When AuCl (Fm-3m) is calculated with PBE+SOC, the theoretical E_gap is 0.00 eV.
When cubic strontium titanate (Pm-3m) (in the CaTiO3 lattice) is calculated with GW (G0W0 from PBEsol), the theoretical E_gap is 3.52 eV. Measurements on unstrained SrTiO3 (perovskite, Pm-3m) find a band gap of 3.3 eV.
When GeSi3 (R3m) is calculated with HSEsol, the theoretical E_gap is 1.00 eV.
When zinc-blende aluminum phosphide (F-43m) is calculated with PBE0@PBE, the theoretical E_gap is 2.94 eV. When it is measured, the band gap is 2.45 eV (300 K).
When MgSnO2 (Imma) is calculated with HSE06@PBE, the theoretical E_gap is 2.43 eV.
We ran DFT (PBEsol) on GaIn2N4Y (I4/mmm) (in the YSc2GaN4 lattice) and found that its theoretical E_gap is 0.47 eV.
We ran HSE06@PBE on CdSeTeZn (R3m) and found that its theoretical E_gap is 1.53 eV.
We ran DFT (PBE) on Ag6BrClCr2O8 (P4mm) (uniaxial [100] strain of -1%) and found that its theoretical E_gap is 0.84 eV.
When a nanosheet of Mo3Se8W is calculated with DFT (PBE) (remark: doubtful: the gap is so narrow that the bands may be crossed or inverted), the theoretical E_gap is 0.02 eV.
When TiGe (F-43m) (on the lattice of PbGe) is calculated with revTPSS, the theoretical E_gap is 0.41 eV.
When Sn2SeTe3 (P3m1) (on the lattice of Mo2SeTe3) is calculated with LAK, the theoretical E_gap is 0.00 eV.
When Ruddlesden-Popper Sr2ZrO4 (I4/mmm) (-2.4% uniaxial strain along [001], other dimensions held) is calculated with HSE06@PBE, the theoretical E_gap is 5.02 eV.
When potassium bromide (KBr) (Pm-3m) (under 2 GPa) is calculated with HSE06@PBE, the theoretical E_gap is 5.59 eV. When KBr (phase not stated) at ambient pressure is measured, the band gap is 7.5 eV (50 K).
When B2NP (P3m1) is calculated with DFT-LDA (remark: doubtful: the gap is so narrow that the bands may be crossed or inverted), the theoretical E_gap is 0.03 eV.
When ZrSe2 (P-3m1) (-4.5% uniaxial strain along [11-20]) is calculated with HSE06 hybrid DFT (remark: doubtful: so small a gap may close between the k-points), the theoretical E_gap is 0.08 eV. Experiment gives unstrained ZrSe2 (P-3m1) a band gap of 1.12 eV (single crystal, optical absorption).
When WC-type niobium nitride (under 2.5 GPa) is calculated with DFT (PBEsol), the theoretical E_gap is 0.00 eV. As measured, NbN (Fm-3m) at ambient pressure has a band gap of 0 eV (a metal, no gap).
When tungsten disulfide (WS2) (Fd-3m) (in the SnS2 lattice) is calculated with DFT (PBEsol), the theoretical E_gap is 0.00 eV. Measurements on unstrained WS2 (phase not stated) find a band gap of 1.4 eV (bulk).
We ran HSEsol on a sheet of CuAlTe2 (+3% uniaxial strain in its plane, at right angles to a shortest lattice vector) and found that its theoretical E_gap is 1.67 eV.
We ran GLLB-SC on Ga4Se3Te (P3m1) and found that its theoretical E_gap is 0.78 eV.
We ran PBE0 on CdMnSe2 (Pm) ((100) biaxial strain, ε = +3%) and found that its theoretical E_gap is 2.69 eV.
When half-Heusler BiDyPt ((001) biaxial strain, ε = -1%) is calculated with r2SCAN meta-GGA, the theoretical E_gap is 0.00 eV.
We ran r2SCAN meta-GGA on orthorhombic tridymite (SiO2) (C2221) and found that its theoretical E_gap is 6.33 eV. When SiO2 (phase not stated) is measured, the band gap is 9.0 eV (300 K).
We ran HSE06@PBE on ClFK2O4S2 (Pm) (uniaxial [100] strain of -1%) and found that its theoretical E_gap is 2.70 eV.
We ran r2SCAN meta-GGA on NiCr3C4 (Pmmm) and found that its theoretical E_gap is 0.00 eV.
We ran r2SCAN meta-GGA on Pt3S5Se (P3m1) and found that its theoretical E_gap is 0.15 eV.
When 1T-hafnium diselenide (P-3m1) is calculated with HSE06 hybrid DFT, the theoretical E_gap is 0.93 eV. Experimentally, HfSe2 (P-3m1) has a band gap of 1.1 eV.
When BiTi3 (P63/mmc) is calculated with AM05, the theoretical E_gap is 0.00 eV. In experiments on BiTi3 (phase not stated), the band gap is 0 eV (a metal, no gap).
When anti-Ruddlesden-Popper Ca4OP2 is calculated with HSE06@PBE, the theoretical E_gap is 2.21 eV.
We ran GLLB-SC on S3TeW2 (P3m1) (uniaxial strain ∥ [1-100]: -3.6%, transverse dimensions constant) and found that its theoretical E_gap is 0.96 eV.
When ScBN2 (P3m1) is calculated with GW (G0W0 from PBE), the theoretical E_gap is 2.79 eV.
We ran optB86b-vdW on Ga2AlAs2Sb (Imm2) (+2.25% uniaxial strain along [100]) and found that its theoretical E_gap is 0.28 eV.
When GeSi2O6 (C222) is calculated with DFT (PBE), the theoretical E_gap is 4.51 eV.